Computed values

[r2SCAN+rVV10] ordered Cd0.875Zn0.125Te (F-43m, No. 216): atomic volume = 34.0 Å³ per atom
[r2SCAN+rVV10] Nb5Be2Sb (I4/mcm): atomic volume = 16.2 Å³ per atom
[r2SCAN+rVV10] Rb2Cu2ZrS4 (C2/m, No. 12): atomic volume = 21.5 Å³ per atom
[DFT-r2SCAN] FePd6Bi (Fm-3m, No. 225): atomic volume = 15.8 Å³ per atom
[r2SCAN+rVV10] CuZn2GaTe4 (I-42m, No. 121): atomic volume = 27.5 Å³ per atom
[DFT-r2SCAN] HgThN (P21/m, No. 11): atomic volume = 22.2 Å³ per atom
[DFT-r2SCAN] RhPt4 (I4/m, No. 87): atomic volume = 15.1 Å³ per atom
[DFT-r2SCAN] ScGa2 (Cmmm, No. 65): atomic volume = 17.7 Å³ per atom [expt.: ScGa2 (Imma): volume = 18.06 Å³/atom (diffraction)]
[r2SCAN0] Sr8LaZr7O24 (P-1): atomic volume = 14.1 Å³ per atom
[r2SCAN+rVV10] ZnAl4As4Se (R3m, No. 160): atomic volume = 22.7 Å³ per atom
[DFT-r2SCAN] TiCl (Fm-3m, No. 225): atomic volume = 18.2 Å³ per atom
[DFT-r2SCAN] ErPtGa (Pnma): atomic volume = 18.9 Å³ per atom
[DFT-r2SCAN] La5Nb2O12 (C2/m, No. 12): atomic volume = 15.6 Å³ per atom
[r2SCANh] Ga24SnSi5O48 (P2/m, No. 10): atomic volume = 10.5 Å³ per atom
[DFT-r2SCAN] Ca5ZnO6 (P4/mmm, No. 123): atomic volume = 13.2 Å³ per atom
[DFT-PBEsol] NdVGe3 (P63/mmc): atomic volume = 18.4 Å³ per atom